DFT results

Calculations on Pb1 Pt6 Ta1 (Amm2, #38) with HSE12 yield a calculated band gap of 0.0 eV. With DFT-r2SCAN, we obtain for Co4 Ge4 Nb3 (Immm, #71) an electronic density of states near the Fermi level (within about 0.4 eV) of 0.622 states/eV per atom, a Hill-averaged shear modulus GH of 100.9 GPa, a Young's modulus E in the Hill approximation of 260.5 GPa, a Hill-averaged Poisson ratio of 0.291, a polycrystalline longitudinal sound velocity of 6.228 km s⁻¹ and a polycrystalline transverse sound velocity of 3.381 km s⁻¹. With DFT-HSE06, we obtain for Al1 Mn1 Nb1 (P6_3/mmc, #194) (remark: doubtful: it includes the strain energy of another functional's geometry) an enthalpy of formation of -0.1 eV/atom. With rVV10, we obtain for C10H6O6 (C2/c, #15) (at 1 GPa) a cell volume per atom of 9 Å³ per atom. Experimentally, C10H6O6 (C2/c) at ambient pressure has a volume of 10.47 Å³/atom (296 K, diffraction).